CsCr(SO4)2 (P-3): theory against experiment

Net moment
- experiment: 0.25 μB (saturation moment per atom, powder, 1.8 K, magnetisation against field)
- calculated, WC: 0.25 μB/atom
- calculated, OFR2: 0.25 μB/atom
- calculated, r²SCAN+U: 0.25 μB/atom
- calculated, r2SCAN: 0.25 μB/atom
- calculated, PBEsol: 0.25 μB/atom
- calculated, PBEsol+U+SOC: 0.25 μB/atom
- calculated, DD-r²SCANH: 0.25 μB/atom
- calculated, HSE06: 0.25 μB/atom
- calculated, PBEsol+U: 0.25 μB/atom